formula; symmetry; system; method; cell volume per atom [Å³ per atom]; expt.
AgCuO2; Pmmm, No. 47; -; PET-OMAD-S (machine-learned potential); 12.6; AgCuO2 (R-3m): volume = 12.39 Å³/atom (diffraction)
Ga5InP5Sb; P3m1, No. 156; -; r²SCAN+SOC; 22.5; -
GeSi4Sn; I-4m2, No. 119; -1.5% biaxial strain in the (001) plane; PET-OMat-S (machine-learned potential); 22.8; -
As2Ga3N; I-4m2, No. 119; +1% biaxial strain in the (001) plane; PET-OMat-S (machine-learned potential); 19.4; -
C4Cr2SiZr; P3m1, No. 156; -; AM05; 11.4; -
CuH4Sr; I4/mcm, No. 140; -; r2SCAN; 12.1; -
B1 CdS; -; -1% biaxial strain in the (110) plane; HSE06; 20.0; unstrained CdS (F-43m): volume = 24.81 Å³/atom (diffraction)
Al4Pt2Ru; R-3m, No. 166; +1% uniaxial strain along [0001]; PBEsol; 15.1; -
Y6Zn4AlGa; C2/m; -; SOGGA11; 24.4; -
Ge2Pt5RuSi; Amm2, No. 38; -; PBEsol; 14.9; -
AgCdLiSe3SiTe; P1, No. 1; -; optB86b-vdW; 26.2; -
IrMo2Rh; Pmmm, No. 47; -; PBEsol; 14.4; -
Cs2O8PbSe2; R-3m, No. 166; -; LDA; 16.8; -
InNi6Sn5; R32, No. 155; -; r2SCAN; 17.0; -
BiCl6KMg; P312, No. 149; -; PET-MAD-S 1.6 (machine-learned potential); 30.3; -
BrClSr; R-3m, No. 166; +0.5% biaxial strain in the (11-20) plane; LDA; 28.9; -
Ag4Si; I-42m, No. 121; -; HSE06; 18.4; -
Cl6CsSnY; P312, No. 149; -; PET-OMAD-S (machine-learned potential); 36.5; -
Cu6IrTi; P4/mmm, No. 123; -; r²SCAN+SOC; 12.5; -
Pd5Se2Sn; I4/mmm, No. 139; +1.5% biaxial strain in the (001) plane; r²SCAN+D3(BJ)-ATM; 18.3; -
AgCaH6Rh; F-43m, No. 216; -; PBEsol; 9.1; -
AuMg3Pt2; P4/mmm, No. 123; -0.75% biaxial strain in the (110) plane; HSE06; 16.0; -
Nb2O8PbSr; C2/m, No. 12; -; PBEsol; 17.0; -
Al3As4B3Sb2; P3m1, No. 156; -; PBEsol; 19.6; -